{"formula": "SnGe", "sg": "P-6m2", "xc": "PBEsol+D3(BJ)", "calculated gap between filled and empty levels [eV]": 0.000}
{"formula": "Cr2Mn(10-11) surface", "sg": "P-3m1", "case": "9.9-Å-thick slab", "xc": "r2SCAN meta-GGA", "surface energy [J/m²]": 3.72}
{"formula": "zircon-type ScVO4", "xc": "HSE06 hybrid DFT", "calculated band gap [eV]": 4.24, "experiment": "optical gap = 3.49 eV (77 K, lowest band of the luminescence excitation spectrum)"}
{"formula": "LiEuO2(100) surface", "sg": "Pnma", "case": "16.9-Å-thick slab", "xc": "r2SCAN meta-GGA", "largest spin moment on one atom [μB]": 6.053}